Compound, Symmetry, Case, lab value, Method, Remark, Result
ordered inverse spinel magnesium gallium oxide, P4122, missing Mg atom, -, r2SCAN with HSE06 band edges, -, number of singly occupied orbitals in the -1 charge state 1; number of singly occupied orbitals in the -2 charge state 0.00
tin(IV) sulfide (SnS2), R-3m, Sn self-interstitial, -, DD-RSH-CAM, -, trap level Et − Ev (4+/2+) 1.69 eV; trap depth Ec − Et (4+/2+) 0.96 eV
BaYCuTe3, Cmcm, "(130) facet, outermost layer Cu, subsurface Ba", -, r2SCAN+rVV10, -, surface energy 0.5 J/m^2
delafossite copper(I) gallium oxide, R-3m, Ni replacing Cu, -, r2SCAN with HSE06 band edges, -, number of singly occupied orbitals in the +1 charge state 2; number of singly occupied orbitals in the 0 charge state 1; number of singly occupied orbitals in the -1 charge state 0.00
2H-tungsten disulphide, -, vacancy–Ta defect pair (v_{W}–Ta_{W}), -, HSE06 hybrid DFT, shallow levels aren't counted, maximum stable charge -1 e
Na3BeAlSi2O8, P21212, "(001) facet, outermost layer BeO2, subsurface 2 Na", -, r2SCAN meta-GGA, -, surface energy 1.6 J/m^2
La9AlSn2, P4/mmm, "(101) facet, outermost layer half a layer of La, subsurface LaSn, 2 La and LaAl", -, r2SCAN meta-GGA, -, WF 2.7 eV
Nb0.75Ta0.25B2, P6/mmm, random-alloy phase, -, r2SCAN meta-GGA, -, volume 9 Å³/atom
Dy2O3, Ia-3, interstitial Dy, -, HSE06 hybrid DFT, 4f levels left out, acceptor ionization energy (0/−) 5.16 eV; trap depth Ec − Et (0/−) 0.32 eV
monoclinic gallia, -, O–Al defect pair (O_{i}–Al_{Ga}), -, HSE06 hybrid DFT, -, "binding energy Eb (Fermi energy at mid-gap, energy cost of separating the pair) 0.12 eV; binding energy Eb (Fermi energy at the conduction band edge, energy cost of separating the pair) 0.19 eV; binding energy Eb (neutral defects, energy cost of separating the pair) 0.12 eV"
ordered zincblende SiGe, -, "Fe hopping between interstitial positions, charge state 0, unpaired electrons: 2", -, RPA+ on r2SCAN's orbitals, "The search reached its limit of time before it had tried every likely hop, so a lower path is likelier than usual", migration energy for three-dimensional diffusion 0.72 eV
SbAsSe3, Pnma, "Ge replacing As, growth conditions most conducive to defect formation", -, r2SCAN+rVV10 with HSE06 band edges, -, E_form (EF at midgap) 0.45 eV
Bi4Ge3O12, I-43d, "Ge on Bi's site, in the growth that favours it most", -, r2SCAN with HSE06 band edges, -, ΔEf(q = +1) with the Fermi energy at the VBM -0.04 eV; ΔEf(q = 0) with the Fermi energy at the VBM 2.03 eV; ΔEf(q = -1) with the Fermi energy at the VBM 4.19 eV
3C-carborundum, -, "Na hopping between interstitial positions, charge state +1", -, CCSD(T) embedded in RPA+, this method missed its lab check, migration energy for three-dimensional diffusion 2.01 eV
VO3, C2/m, -, -, r2SCAN+rVV10, -, shortest O–O distance 1.20 Å; dNN(V–O) 1.56 Å
CrNb3S6, P6322, -, "saturation moment per atom 0.268 μB (sqrt3 x sqrt3 Cr-intercalated 2H-NbS2, single crystal, 2 K, M(H) magnetometry)", r2SCAN meta-GGA, -, total magnetic moment per atom 0.3 μ_B/atom
orthorhombic trizirconium tetranitride, -, "Al replacing Zr, multiplicity 4, Wyckoff letter c, fractional position 0.07, 0.25, 0.12", -, DD-RSH-CAM, -, trap level Et − Ev (3+/−) 0.44 eV; trap depth Ec − Et (3+/−) 1.52 eV
orthorhombic germanium(II) sulfide, -, "P replacing S, growth conditions most conducive to defect formation", -, r2SCAN+rVV10 with HSE06 band edges, -, ΔEf(q = +1) with the Fermi energy at the VBM 1.46 eV; ΔEf(q = 0) with the Fermi energy at the VBM 1.29 eV; ΔEf(q = -1) with the Fermi energy at the VBM 1.38 eV
lead titanium oxide (PbTiO3), C2/c, missing Pb atom, -, r2SCAN with HSE06 band edges, further charges may be stable, trap level Et − Ev (2+/2−) 0.91 eV; trap depth Ec − Et (2+/2−) 2.95 eV
Y6C3Te2, C2/m, "Te–Y antisite pair, charge: 0", -, r2SCAN meta-GGA, -, formation energy of a pair of neighbouring anti-site defects 6.46 eV
ferroelectric orthorhombic hafnium dioxide, -, H–Mg defect pair (H_{i}–Mg_{Hf}), -, r2SCAN meta-GGA, -, trap level Et − Ev (−/3−) 3.68 eV
Ba2NiZn, R3m, -, -, r2SCAN+rVV10, -, dNN(Ni–Zn) 2.52 Å; dNN(Ba–Ni) 3.29 Å; dNN(Ba–Zn) 3.29 Å
Ba4Nb2O9, P63/m, "Tm replacing Ba, 4f site at (1/3, 2/3, 0.14)", -, HSE06 hybrid DFT, 4f levels left out, trap level Et − Ev (+/0) 4.23 eV; donor ionization energy (+/0) 0.93 eV; acceptor ionization energy (0/−) 4.45 eV; trap depth Ec − Et (0/−) 0.71 eV
Bi10Mo3O24, C2, -, -, r2SCAN meta-GGA, -, dNN(Mo–O) 1.77 Å; dNN(Bi–O) 2.08 Å
K2NiF4-type Ba2ZrO4, -, Ni replacing Zr, -, r2SCAN with HSE06 band edges, further charges may be stable, "no-phonon line energy for electron trapping by the defect in charge state -1 2.44 eV; relaxation energy E_rel (electron capture, initial charge -1) 0.98 eV; mean phonon energy Eph for capture of an electron by the -1 charge state 62 meV; lower limit of the Huang-Rhys parameter for electron capture at q = -1 15.6; classical activation energy for non-radiative electron capture by a centre of charge -1 0.55 eV; PL peak position for radiative electron capture by the -1 charge state 1.46 eV"
LaMg2NbN4, Pmn21, "N vacancy, site 4b at 0.22 0.66 0.61", -, r2SCAN with HSE06 band edges, further charges may be stable, "no-phonon line energy for electron trapping by the defect in charge state +2 2.46 eV; relaxation energy E_rel (electron capture, initial charge +2) 0.50 eV; mean phonon energy Eph for capture of an electron by the +2 charge state 50 meV; lower limit of the Huang-Rhys parameter for electron capture at q = +2 10.0; classical activation energy for non-radiative electron capture by a centre of charge +2 1.94 eV; PL peak position for radiative electron capture by the +2 charge state 1.96 eV"
W3Se2S4, P3m1, "(0001) surface, ending in S over W, S and Se, from the bulk band edges", -, HSE06 hybrid DFT, -, ionization potential (IP) 5.5 eV
Ba2As, I4/mmm, "(101) surface, ending in half a plane of Ba over As", -, r2SCAN+rVV10, -, directionally averaged tensile surface stress -0.1 N/m
BiSb3GeTe7, P-3m1, random-alloy phase, -, r2SCAN+rVV10, -, volume 32 Å³/atom
Cr3TiTe8, R-3m, -, -, r2SCAN+rVV10, -, total DOS at the Fermi energy calculated with SOC 0.37 per eV per atom
Ti8C5, R-3m, "(10-11) surface, ending in half a plane of C over 4 Ti", -, r2SCAN meta-GGA, -, surface energy 3.1 J/m^2
cubic Y2O3, Ia-3, N on O's site next to a vacancy of O, -, HSE06 hybrid DFT, -, total spin moment for q = +4 1 Bohr magnetons; total spin moment for q = +2 1 Bohr magnetons; total spin moment for q = +1 0 Bohr magnetons; total spin moment for q = 0 1 Bohr magnetons; total spin moment for q = -1 0 Bohr magnetons; total spin moment for q = -2 1 Bohr magnetons